GeSiCSn in R3m, #160
functional: DFT (LDA)
DOS within ~0.2 eV of E_F: 0.033 states/eV per atom

antiperovskite Cr3GaN
functional: LDA (VWN)
DOS within ~0.2 eV of E_F: 1.001 states/eV per atom

Ti5Se4 in I4/m, #87, -1.5% (001) biaxial strain
functional: DFT-r2SCAN
DOS within ~0.2 eV of E_F: 0.663 states/eV per atom
E_strained − E_unstrained: 4.908 meV per atom
mean biaxial stress (tension positive): -3.045 GPa

BaMnGe in P4/nmm, #129, -1.6% (001) biaxial strain
functional: DFT-PBE
DOS within ~0.2 eV of E_F: 0.559 states/eV per atom
max. atomic spin moment m_s: 3.350 μ_B
E_strained − E_unstrained: 2.293 meV per atom
mean biaxial stress (tension positive): -0.729 GPa
measured: unstrained BaMnGe (P4/nmm): ordered moment = 3.7 μB (powder, for Mn, neutron diffraction)

L12 TaIr3 in Pm-3m
functional: WC
DOS within ~0.2 eV of E_F: 0.367 states/eV per atom
mean magnitude of the group velocity on the Fermi surface: 6.068 10⁵ m/s

gamma′-Cu3Al, -3% (001) biaxial strain
functional: DFT (LDA)
DOS within ~0.2 eV of E_F: 0.279 states/eV per atom

Os in P63/mmc, -2% uniaxial strain along [11-20]
functional: DFT-PBEsol
DOS within ~0.2 eV of E_F: 0.573 states/eV per atom
mean magnitude of the group velocity on the Fermi surface: 8.026 10⁵ m/s
E_strained − E_unstrained: 12.48 meV per atom
longitudinal stress in uniaxial tension (+) or compression (−): -14.74 GPa

ZnSnSSe in Amm2, #38, at a pressure of 6 GPa
functional: optB86b-vdW
DOS within ~0.2 eV of E_F: 0.258 states/eV per atom
mean magnitude of the group velocity on the Fermi surface: 5.273 10⁵ m/s

ZrNbTi2Si4 in Cmmm, #65
functional: DFT-PBEsol
DOS within ~0.2 eV of E_F: 0.575 states/eV per atom

BiTaSe4 in Cmmm, #65
functional: DFT-r2SCAN
DOS within ~0.2 eV of E_F: 0.157 states/eV per atom

K2CuFeCl6 in P4/mmm, #123
functional: DFT-PBEsol
DOS within ~0.2 eV of E_F: 0.497 states/eV per atom
spin polarisation near the Fermi level: -52.27 %
max. atomic spin moment m_s: 3.683 μ_B

HfTiNb2N4 in Pmm2, #25
functional: DFT-PBEsol
DOS within ~0.2 eV of E_F: 0.437 states/eV per atom